Calculated properties

Q: What does GGA-PBE give for InBPAs in Pmm2?
A: The shear modulus (Hill average) is 42.82 GPa and the Young's modulus (Hill average) is 109.4 GPa.

Experiment gives CdTe (F-43m) a shear modulus of 14 GPa (polycrystal, 298 K), a Young's modulus of 36.5 GPa (polycrystal, 298 K, hot-pressed), a C44 of 20 GPa (single crystal), a transverse speed of sound of 1.7 km/s (zincblende, 300 K) and a Debye temperature of 158 K.
Q: What does PBE+D3(BJ) give for cadmium telluride?
A: The shear modulus (Hill average) is 10.48 GPa, the Young's modulus (Hill average) is 28.64 GPa, the elastic constant C44 is 15.35 GPa, the transverse speed of sound in a polycrystal is 1.359 km/s and the elastic Debye temperature is 139.2 K.

Q: What does MACE-MPA-0 (machine-learned potential) give for CsLiO in Cmcm (remark: doubtful: it relaxed to a cell whose proportions differ from the given one's by over 8%)?
A: The shear modulus (Hill average) is 4.68 GPa, the Young's modulus (Hill average) is 12.70 GPa, the Poisson's ratio (Hill average) is 0.356, the longitudinal speed of sound in a polycrystal is 2.553 km/s, the transverse speed of sound in a polycrystal is 1.207 km/s and the elastic Debye temperature is 135.1 K.

Task: estimate the SevenNet-0 (machine-learned potential) result for Zn2GeSiN4 in Pc.
Answer: shear modulus (Hill average) 92.29 GPa and Young's modulus (Hill average) 235.9 GPa

Task: estimate the EAM (force field) result for CoCuAl2 in R3m (remark: doubtful: it relaxed to a cell whose proportions differ from the given one's by over 8%).
Answer: shear modulus (Hill average) 34.79 GPa, Young's modulus (Hill average) 92.20 GPa, elastic constant C11 138.1 GPa, elastic constant C12 63.05 GPa, elastic constant C13 57.94 GPa and elastic constant C33 158.3 GPa

Q: What does SevenNet-l3i5 (machine-learned potential) give for MgCdZn2O4 in Pm?
A: The shear modulus (Hill average) is 33.93 GPa and the Young's modulus (Hill average) is 92.60 GPa.

Task: estimate the PET-OMAD-S (machine-learned potential) result for NbWC in P3m1.
Answer: shear modulus (Hill average) 97.19 GPa, Young's modulus (Hill average) 258.2 GPa, elastic constant C11 407.5 GPa, elastic constant C12 150.1 GPa, elastic constant C13 178.6 GPa and elastic constant C33 425.9 GPa

Task: estimate the GFN1-xTB (tight binding) result for CoIrNi2Si4 in Pm.
Answer: shear modulus (Hill average) 51.85 GPa and Young's modulus (Hill average) 137.0 GPa

Measurements on PbS (Fm-3m) find a Young's modulus of 70.2 GPa (300 K, from measured sound speeds, ultrasonic pulse-echo), a Poisson's ratio of 0.27 (295 K, Voigt-Reuss-Hill average of measured elastic constants), a longitudinal speed of sound of 3450 m/s (300 K, ultrasonic pulse-echo) and a transverse speed of sound of 2.049 km/s (295 K, Voigt-Reuss-Hill average of measured elastic constants). Measurements on PbS (galena, Fm-3m) find a shear modulus of 32.6 GPa.
Task: estimate the DFT-LDA result for PbS in P63/mmc (started as NiAs type).
Answer: shear modulus (Hill average) 27.29 GPa, Young's modulus (Hill average) 71.41 GPa, energy relative to the rocksalt structure 68.31 meV/atom, Poisson's ratio (Hill average) 0.308, longitudinal speed of sound in a polycrystal 3.530 km/s and transverse speed of sound in a polycrystal 1.859 km/s

Task: estimate the PET-MAD-S 1.6 (machine-learned potential) result for BeZn2S2Se in Imm2.
Answer: shear modulus (Hill average) 41.90 GPa, Young's modulus (Hill average) 106.0 GPa, Poisson's ratio (Hill average) 0.264, longitudinal speed of sound in a polycrystal 5.587 km/s, transverse speed of sound in a polycrystal 3.162 km/s and elastic Debye temperature 394.6 K

Q: What does GFN1-xTB (tight binding) give for In7P4As3 in R3m?
A: The shear modulus (Hill average) is 19.96 GPa, the Young's modulus (Hill average) is 53.99 GPa, the elastic constant C11 is 91.94 GPa, the elastic constant C12 is 48.17 GPa, the elastic constant C13 is 42.77 GPa and the elastic constant C33 is 97.21 GPa.

Q: What does optB88-vdW give for GeSiO4 in I-4?
A: The shear modulus (Hill average) is 22.93 GPa, the Young's modulus (Hill average) is 56.65 GPa, the elastic constant C11 is 66.98 GPa, the elastic constant C12 is -2.27 GPa and the elastic constant C13 is 37.18 GPa.

Q: What does EAM (force field) give for Ti2MoCu3 in P3m1 (remark: doubtful: it relaxed to a cell whose proportions differ from the given one's by over 8%)?
A: The shear modulus (Hill average) is 30.53 GPa, the Young's modulus (Hill average) is 83.12 GPa, the elastic constant C11 is 132.5 GPa, the elastic constant C12 is 93.77 GPa, the elastic constant C13 is 63.97 GPa and the elastic constant C33 is 192.2 GPa.

In experiments on AlN (P63mc), the shear modulus is 135 GPa (isotropic average of measured elastic constants), the Young's modulus is 310 GPa (ceramic, 99.8% pure), the C11 is 390 GPa (wurtzite), the C12 is 149 GPa and the C13 is 101 GPa (wurtzite).
Q: What does GGA-PBE give for aluminum nitride?
A: The shear modulus (Hill average) is 120.5 GPa, the Young's modulus (Hill average) is 299.3 GPa, the elastic constant C11 is 372.9 GPa, the elastic constant C12 is 127.3 GPa and the elastic constant C13 is 97.30 GPa.

Task: estimate the GGA-PBEsol result for Sc3C2Cl in P-3m1.
Answer: shear modulus (Hill average) 73.10 GPa, Young's modulus (Hill average) 179.3 GPa, elastic constant C11 252.2 GPa, elastic constant C12 67.56 GPa and elastic constant C13 43.90 GPa

Task: estimate the GGA-PBE result for LaLu3S4 in Pm-3m.
Answer: shear modulus (Hill average) 37.98 GPa, Young's modulus (Hill average) 100.5 GPa, elastic constant C11 234.7 GPa, elastic constant C12 24.52 GPa, elastic constant C44 16.06 GPa and Poisson's ratio (Hill average) 0.323

Task: estimate the GGA-PBEsol result for MgSc2GeO6 in P21/c.
Answer: shear modulus (Hill average) 92.57 GPa, Young's modulus (Hill average) 236.5 GPa, Poisson's ratio (Hill average) 0.277, longitudinal speed of sound in a polycrystal 7.980 km/s and transverse speed of sound in a polycrystal 4.430 km/s

Task: estimate the PET-OMat-S (machine-learned potential) result for Pt4Ni4Ge3Si5 in Pm.
Answer: shear modulus (Hill average) 60.01 GPa and Young's modulus (Hill average) 159.2 GPa

Task: estimate the PET-OMat-S (machine-learned potential) result for VNbC2 in P-6m2.
Answer: shear modulus (Hill average) 105.0 GPa, Young's modulus (Hill average) 280.3 GPa, elastic constant C11 461.8 GPa, elastic constant C12 150.3 GPa, elastic constant C13 246.2 GPa and elastic constant C33 346.5 GPa

As measured, MnS (Fm-3m) has a C11 of 143 GPa (NaCl structure), a C12 of 74 GPa (NaCl structure) and a C44 of 52 GPa (NaCl structure).
Q: What does PET-OMat-S (machine-learned potential) give for alpha-manganese sulfide (remark: not the ground state)?
A: The shear modulus (Hill average) is 51.69 GPa, the Young's modulus (Hill average) is 121.5 GPa, the elastic constant C11 is 149.4 GPa, the elastic constant C12 is 18.93 GPa, the elastic constant C44 is 44.21 GPa and the Poisson's ratio (Hill average) is 0.175.

Q: What does PET-OMAD-S (machine-learned potential) give for MgZr2N3Br in P4/mmm?
A: The shear modulus (Hill average) is 74.77 GPa, the Young's modulus (Hill average) is 190.4 GPa, the elastic constant C11 is 329.8 GPa, the elastic constant C12 is 99.51 GPa, the elastic constant C13 is 50.45 GPa and the elastic constant C33 is 232.4 GPa.

Task: estimate the PET-OMat-S (machine-learned potential) result for MnFe2CoPd2 in P2/m.
Answer: shear modulus (Hill average) 56.60 GPa and Young's modulus (Hill average) 151.7 GPa

Q: What does MACE-MPA-0 (machine-learned potential) give for La3GdO6 in P3m1?
A: The shear modulus (Hill average) is 25.87 GPa, the Young's modulus (Hill average) is 72.09 GPa, the elastic constant C11 is 187.5 GPa, the elastic constant C12 is 120.5 GPa, the elastic constant C13 is 75.53 GPa and the elastic constant C33 is 133.7 GPa.

In experiments on Ru (P63/mmc), the shear modulus is 176 GPa. In experiments on Ru (cph, P63/mmc), the Young's modulus is 417 GPa. In experiments on Ru (hcp, P63/mmc), the Poisson's ratio is 0.251.
Task: estimate the CHGNet 0.3.0 (machine-learned potential) result for fcc ruthenium.
Answer: shear modulus (Hill average) 43.85 GPa, Young's modulus (Hill average) 125.1 GPa, elastic constant C11 303.6 GPa, elastic constant C12 273.8 GPa, elastic constant C44 86.94 GPa and Poisson's ratio (Hill average) 0.426